How well do first-principles methods describe VMo2S4 (C2/m)?

### Volume
| source | value | notes |
|---|---|---|
| PBE | 16.18 Å³/atom | calculated |
| PET-OMat-S (machine-learned potential) | 16.13 Å³/atom | calculated |
| PBEsol | 15.27 Å³/atom | calculated |
| r2SCAN | 16.53 Å³/atom | calculated |
| SevenNet-l3i5 (machine-learned potential) | 16.27 Å³/atom | calculated |
| MS-PBEl | 16.57 Å³/atom | calculated |
| measured | 16.03 Å³/atom | diffraction |